Calculated properties

[PET-OMat-S (machine-learned potential)] CdZn4S2Se3 in Imm2: GH = 25.98 GPa, VRH Young's modulus = 67.71 GPa, Poisson's ratio (Voigt–Reuss–Hill average) = 0.303, longitudinal wave speed cL in a polycrystal = 4.377 km s⁻¹, transverse acoustic velocity vT in polycrystalline form = 2.327 km s⁻¹, Debye temperature derived from elastic moduli = 270.8 K
[PET-OMat-S (machine-learned potential)] ZnMg₄SeTe₄ in Imm2: GH = 14.27 GPa, VRH Young's modulus = 38.02 GPa, Poisson's ratio (Voigt–Reuss–Hill average) = 0.332, longitudinal wave speed cL in a polycrystal = 3.809 km s⁻¹, transverse acoustic velocity vT in polycrystalline form = 1.910 km s⁻¹, Debye temperature derived from elastic moduli = 201.1 K
[PET-MAD-S 1.6 (machine-learned potential)] Ta₅Zn₃ in I4/mcm: GH = 71.71 GPa, VRH Young's modulus = 188.1 GPa, C11 = 280.1 GPa, C12 = 117.5 GPa, C13 = 103.5 GPa, C33 = 289.1 GPa
[PET-OMat-S (machine-learned potential)] Cd₃PbS₃Se in P4/mmm: GH = 29.50 GPa, VRH Young's modulus = 75.88 GPa, C11 = 114.2 GPa, C12 = 36.54 GPa, C13 = 32.19 GPa, C33 = 103.3 GPa
[MACE-MPA-0 (machine-learned potential)] Ba₄RhP in C2/m: GH = 4.85 GPa, VRH Young's modulus = 12.21 GPa, Poisson's ratio (Voigt–Reuss–Hill average) = 0.259, longitudinal wave speed cL in a polycrystal = 1.944 km s⁻¹, transverse acoustic velocity vT in polycrystalline form = 1.109 km s⁻¹, Debye temperature derived from elastic moduli = 101.0 K
[PET-OMat-S (machine-learned potential)] LuFeC₂ in P4/nmm: GH = 96.94 GPa, VRH Young's modulus = 248.8 GPa, C11 = 323.6 GPa, C12 = 135.7 GPa, C13 = 106.2 GPa, C33 = 380.6 GPa
[HSE06] TiPdSi in Pnma: GH = 97.67 GPa, VRH Young's modulus = 248.8 GPa, Poisson's ratio (Voigt–Reuss–Hill average) = 0.273, longitudinal wave speed cL in a polycrystal = 6.722 km s⁻¹, transverse acoustic velocity vT in polycrystalline form = 3.754 km s⁻¹, Debye temperature derived from elastic moduli = 509.5 K
[MACE-MPA-0 (machine-learned potential)] CrGa in P4/nmm: GH = 49.05 GPa, VRH Young's modulus = 125.6 GPa, C11 = 149.4 GPa, C12 = 70.20 GPa, C13 = 73.62 GPa, C33 = 124.4 GPa
[PET-OMat-S (machine-learned potential)] Ag4CuIn3 in P3m1: GH = 15.01 GPa, VRH Young's modulus = 41.73 GPa, C11 = 72.37 GPa, C12 = 60.94 GPa, C13 = 44.74 GPa, C33 = 133.8 GPa
[PET-OMat-S (machine-learned potential)] B2 CuTi in Pm-3m: GH = 36.82 GPa, VRH Young's modulus = 100.4 GPa, C11 = 143.7 GPa, C12 = 113.0 GPa, C44 = 65.20 GPa, Poisson's ratio (Voigt–Reuss–Hill average) = 0.364; vs experiment: CuTi (amorphous): Young's modulus 96.7 GPa (293 K), Poisson's ratio 0.36 (293 K)
[MACE-MPA-0 (machine-learned potential)] HgSnZn2Te4 in C2/m: GH = 7.99 GPa, VRH Young's modulus = 22.47 GPa, Poisson's ratio (Voigt–Reuss–Hill average) = 0.406, longitudinal wave speed cL in a polycrystal = 2.632 km s⁻¹, transverse acoustic velocity vT in polycrystalline form = 1.048 km s⁻¹, Debye temperature derived from elastic moduli = 117.2 K
[PET-OMat-S (machine-learned potential)] Ga5AlN6 in Pmm2: GH = 109.5 GPa, VRH Young's modulus = 270.5 GPa, Poisson's ratio (Voigt–Reuss–Hill average) = 0.235, theoretical Vickers hardness (Hv, empirical model) = 16.53 GPa, longitudinal wave speed cL in a polycrystal = 7.584 km s⁻¹, transverse acoustic velocity vT in polycrystalline form = 4.462 km s⁻¹
[EAM (force field)] TaMo₆ in Fmmm: GH = 114.1 GPa, VRH Young's modulus = 297.6 GPa, total energy with respect to the I4/mmm structure = 3.12 meV/atom, Poisson's ratio (Voigt–Reuss–Hill average) = 0.304, longitudinal wave speed cL in a polycrystal = 5.995 km s⁻¹, transverse acoustic velocity vT in polycrystalline form = 3.179 km s⁻¹
[EAM (force field)] FeCo₂Al₃ in I4/mmm, I4/mmm-ordered, unlike-pair fraction 67%: GH = 37.18 GPa, VRH Young's modulus = 101.8 GPa, highest zone-center phonon frequency of the computed cell = 335.4 cm-1, ΔE vs. P4/mmm order = -4.206 meV/atom, Poisson's ratio (Voigt–Reuss–Hill average) = 0.368, longitudinal wave speed cL in a polycrystal = 5.766 km s⁻¹
[PET-OMat-S (machine-learned potential)] Ga₅ScN₆ in Pmm2, in the unit cell of Ga₅AlN₆: GH = 79.82 GPa, VRH Young's modulus = 211.4 GPa, Poisson's ratio (Voigt–Reuss–Hill average) = 0.325, longitudinal wave speed cL in a polycrystal = 7.334 km s⁻¹, transverse acoustic velocity vT in polycrystalline form = 3.737 km s⁻¹, Debye temperature derived from elastic moduli = 551.3 K
[PBEsol] ZnInAsSe in R3m: GH = 26.07 GPa, VRH Young's modulus = 67.96 GPa, C11 = 97.54 GPa, C12 = 40.10 GPa, C13 = 34.12 GPa, C33 = 106.6 GPa
[MACE-MPA-0 (machine-learned potential)] Zr₄PtCu in I422: GH = 22.12 GPa, VRH Young's modulus = 62.50 GPa, C11 = 155.4 GPa, C12 = 117.5 GPa, C13 = 91.04 GPa, C33 = 166.8 GPa
[PET-OMat-S (machine-learned potential)] AgCu2PTe4 in P1: GH = 11.11 GPa, VRH Young's modulus = 30.59 GPa, highest zone-center phonon frequency of the computed cell = 271.7 cm-1, ΔE vs. I-42m order = 49.27 meV/atom, Poisson's ratio (Voigt–Reuss–Hill average) = 0.377, longitudinal wave speed cL in a polycrystal = 3.097 km s⁻¹
[r2SCAN] RbNaRhF6 in P312: GH = 7.14 GPa, VRH Young's modulus = 19.52 GPa, C11 = 35.27 GPa, C12 = 25.79 GPa, C13 = 18.07 GPa, C33 = 30.57 GPa
[PET-OMat-S (machine-learned potential)] LaRuCoSi2 in I-4m2: GH = 74.58 GPa, VRH Young's modulus = 185.5 GPa, C11 = 234.6 GPa, C12 = 106.9 GPa, C13 = 75.67 GPa, C33 = 144.9 GPa
[r2SCAN] ordered In₀.₅Ga₀.₅P in Pmm2 (remark: doubtful: the cell is unstable against strain in DFT): GH = 25.44 GPa, VRH Young's modulus = 68.67 GPa, Poisson's ratio (Voigt–Reuss–Hill average) = 0.350, longitudinal wave speed cL in a polycrystal = 4.517 km s⁻¹, transverse acoustic velocity vT in polycrystalline form = 2.171 km s⁻¹, Debye temperature derived from elastic moduli = 272.5 K
[PET-OMat-S (machine-learned potential)] Ta5Fe4Co in P4/mmm: GH = 60.99 GPa, VRH Young's modulus = 166.6 GPa, C11 = 280.8 GPa, C12 = 170.7 GPa, C13 = 167.2 GPa, C33 = 287.9 GPa
[MACE-MPA-0 (machine-learned potential)] La₂Pd₂Ag in Cmmm: GH = 19.37 GPa, VRH Young's modulus = 52.20 GPa, Poisson's ratio (Voigt–Reuss–Hill average) = 0.347, longitudinal wave speed cL in a polycrystal = 3.234 km s⁻¹, transverse acoustic velocity vT in polycrystalline form = 1.565 km s⁻¹, Debye temperature derived from elastic moduli = 178.8 K
[HISS] BaCdO₂ in P4/mmm: GH = 48.80 GPa, VRH Young's modulus = 126.2 GPa, C11 = 154.8 GPa, C12 = 77.60 GPa, C13 = 65.02 GPa, C33 = 189.3 GPa
[EAM (force field)] PtFe in R-3m: GH = 49.61 GPa, VRH Young's modulus = 137.7 GPa, C11 = 313.7 GPa, C12 = 173.5 GPa, C13 = 139.1 GPa, C33 = 312.2 GPa; vs experiment: PtFe (P4/mmm): shear modulus 90.5 GPa (293 K, electromagnetic acoustic resonance), Young's modulus 237.2 GPa (293 K, electromagnetic acoustic resonance)
[SevenNet-0 (machine-learned potential)] Cu2BiAlSe4 in I-42m: GH = 11.69 GPa, VRH Young's modulus = 32.47 GPa, C11 = 69.12 GPa, C12 = 49.48 GPa, C13 = 42.34 GPa, C33 = 48.70 GPa
[MACE-MPA-0 (machine-learned potential)] VNi₇ in Fm-3m: GH = 98.27 GPa, VRH Young's modulus = 256.1 GPa, C11 = 299.1 GPa, C12 = 175.9 GPa, C44 = 134.4 GPa, Poisson's ratio (Voigt–Reuss–Hill average) = 0.303
[PET-OMat-S (machine-learned potential)] Ba3Cu2P4 in C2/m: GH = 34.94 GPa, VRH Young's modulus = 86.22 GPa, Poisson's ratio (Voigt–Reuss–Hill average) = 0.234, longitudinal wave speed cL in a polycrystal = 4.412 km s⁻¹, transverse acoustic velocity vT in polycrystalline form = 2.601 km s⁻¹, Debye temperature derived from elastic moduli = 298.8 K
[SevenNet-0 (machine-learned potential)] Nb₃MoAl₄ in P-1: GH = 15.18 GPa, VRH Young's modulus = 43.64 GPa, highest zone-center phonon frequency of the computed cell = 295.4 cm-1, ΔE vs. I4mm order = 1.402 meV/atom, Poisson's ratio (Voigt–Reuss–Hill average) = 0.438, longitudinal wave speed cL in a polycrystal = 4.757 km s⁻¹
[r2SCAN] CaHgPH in R-3m: GH = 36.98 GPa, VRH Young's modulus = 91.28 GPa, C11 = 119.0 GPa, C12 = 41.71 GPa, C13 = 29.29 GPa
[r2SCAN] CoP₂O₆ (cobalt metaphosphate) in P-31m (remark: not the ground state): GH = 116.9 GPa, VRH Young's modulus = 295.2 GPa, C11 = 525.6 GPa, C12 = 187.1 GPa, C13 = 79.87 GPa, C33 = 266.7 GPa
[r2SCAN+D3(BJ)] C₁₈H₁₄N₂O₂Te₂ in P2₁/c: GH = 5.32 GPa, VRH Young's modulus = 14.12 GPa, Poisson's ratio (Voigt–Reuss–Hill average) = 0.328